[GGA-PBEsol] LiSbTe2 (space group #99): mean atomic volume = 28.0 Å^3/atom
[GGA-PBEsol] LaPd2Sb2Zr (space group #164): elastic tensor component C44 = 39.80 GPa, direction-averaged Drude plasma frequency = 2.805 eV, basal-plane Drude plasma energy ħω_p = 2.823 eV, c-axis unscreened plasma energy = 2.768 eV, mean ρ_0 × λ over crystal directions = 22.70 10⁻¹⁶ Ω m², in-plane ρ_0 × λ (⊥ c) = 24.67 10⁻¹⁶ Ω m²
[SevenNet-l3i5 (machine-learned potential)] TaVTi4Ga2 (space group I4/mmm), +2% biaxial strain in the (001) plane (remark: doubtful: it relaxed to a cell whose proportions differ from the given one's by over 8%; without LO-TO splitting): top zone-centre optical mode = 270 cm⁻¹
[PET-OMAD-S (machine-learned potential)] CuGaHg2S4 (space group #82): formation energy per atom = -0.40 eV/atom
[GGA-PBEsol] tetragonal germanium monophosphide (space group #107): mean atomic volume = 17.5 Å^3/atom; vs experimental value: GeP (C2/m): volume = 20.75 Å³/atom (90 K, diffraction)
[GGA-PBEsol] AlO4ScZn (space group #160): elastic tensor component C33 = 304.6 GPa, elastic tensor component C44 = 63.37 GPa, ν (Hill average) = 0.331, longitudinal wave velocity of the polycrystalline aggregate = 7.961 km/s, transverse acoustic velocity v_T in polycrystalline form = 4.002 km/s, Debye temperature Θ_D from the average sound velocity = 604.6 K
[r²SCAN] AlHfPd2 (space group #123): formation energy per atom = -0.76 eV/atom
[DD-RSH-CAM] Ag3FO4S (space group #215), -3% axial strain in the [110] direction: theoretical E_g (direct) = 5.968 eV
[optB88-vdW] anti-NiAs-type niobium(III) nitride: theoretical bandgap = 0.00 eV; vs experimental value: NbN (phase not stated): band gap = 0 eV (a metal, no gap)
[r2SCAN+SOC] rhodium monoarsenide (space group #194): D(E) averaged from about 0.2 eV below to about 0.2 eV above E_F = 0.571 states/eV per atom, average electron speed at the Fermi level = 5.994 10⁵ m/s
[r²SCAN] AlN (space group Fm-3m): formation energy per atom = -1.46 eV/atom; vs experimental value: AlN (wurtzite, P63mc): formation enthalpy = -318.4 kJ/mol (300 K)
[GGA-PBEsol] C3Ca3Se (space group #187), -0.75% axial strain in the [0001] direction: lowest Γ-point phonon frequency excluding acoustic modes (imaginary reported as negative) = 80.20 cm⁻¹
[GGA-PBEsol] Hg2Mg2Se3Te (space group #115): elastic tensor component C33 = 50.67 GPa, elastic tensor component C44 = 20.16 GPa, ν (Hill average) = 0.361, longitudinal wave velocity of the polycrystalline aggregate = 3.326 km/s, transverse acoustic velocity v_T in polycrystalline form = 1.549 km/s, Debye temperature Θ_D from the average sound velocity = 169.5 K
[GW (G₀W₀@HSE06)] SSe5Zr3 (space group #156): theoretical bandgap = 1.29 eV
[rigid-ion Morse (force field)] CaO5Zn4 (space group #139): elastic tensor component C44 = 83.12 GPa, ν (Hill average) = 0.255, longitudinal wave velocity of the polycrystalline aggregate = 6.617 km/s, transverse acoustic velocity v_T in polycrystalline form = 3.796 km/s, Debye temperature Θ_D from the average sound velocity = 577.5 K
[GGA-PBEsol] AlIn2N4Sc (space group #65), -1% axial strain in the [001] direction: E_strained − E_unstrained = 1.192 meV atom⁻¹, uniaxial stress (tension positive) = -3.348 GPa
[r²SCAN] IrV (space group #123), fixed VNi cell: lowest Γ-point phonon frequency excluding acoustic modes (imaginary reported as negative) = 245.4 cm⁻¹
[r²SCAN] PtRuSi4Ti4 (space group #12): mean atomic volume = 14.8 Å^3/atom
[r²SCAN] AsBr2Ca3F (space group #123): mean atomic volume = 27.4 Å^3/atom
[r2SCAN+D3(BJ)] ZrWS4 (space group Cm): ρ = 5.624 g/cm^3, nearest-neighbor distance averaged over all atoms = 2.442 Å, lattice constant a = 12.37 Å, b-axis length = 3.322 Å, c lattice constant = 5.891 Å, β angle of the conventional unit cell = 100.2 °
[GGA-PBEsol] AgAsIn2S2 (space group #119), pressurized to 4 GPa (remark: without LO-TO splitting): top zone-centre optical mode = 312 cm⁻¹
[GGA-PBEsol] BaCa4Te5 (space group #12), -4.5% (001) biaxial strain, out-of-plane dimension fixed: E_strained − E_unstrained = 45.53 meV atom⁻¹, average in-plane stress (tensile positive) = -5.473 GPa
[Stillinger-Weber (force field)] Cd3Hg2S5 (space group #119): lowest Γ-point phonon frequency excluding acoustic modes (imaginary reported as negative) = 54.09 cm⁻¹
[GGA-PBEsol] dilanthanum trisulfide (space group #148): mean atomic volume = 30.5 Å^3/atom; vs experimental value: La2S3 (Pnma): volume = 25.78 Å³/atom (diffraction)
[HISS] IrRhS6Sr (space group #149) (remark: doubtful: it relaxed to a cell whose proportions differ from the given one's by over 8%): mean atomic volume = 19.6 Å^3/atom
[GFN1-xTB (tight binding)] AlBGa2P4 (space group #156): lowest Γ-point phonon frequency excluding acoustic modes (imaginary reported as negative) = 64.46 cm⁻¹
[HSE] AuCNiY2 (space group #123): mean atomic volume = 18.2 Å^3/atom
[PET-MAD-S 1.6 (machine-learned potential)] As3Ca (space group #12): lowest Γ-point phonon frequency excluding acoustic modes (imaginary reported as negative) = 42.75 cm⁻¹
[HSE] tin dichloride (space group #12), +2.4% isotropic strain within the (100) plane: theoretical bandgap = 2.68 eV; vs experimental value: unstrained SnCl2 (Pnma): band gap = 3.9 eV (300 K, diffuse reflectance)
[LAK] chalcopyrite AgInSe2 (space group I-42d): theoretical bandgap = 0.77 eV; vs experimental value: band gap = 1.24 eV (chalcopyrite, direct)
[HSE] IrNiSi2 (space group #26) (remark: without LO-TO splitting): top zone-centre optical mode = 455 cm⁻¹
[PET-MAD-S 1.6+D3(BJ) (machine-learned potential)] Ga4N3P (space group #6): mean atomic volume = 13.2 Å^3/atom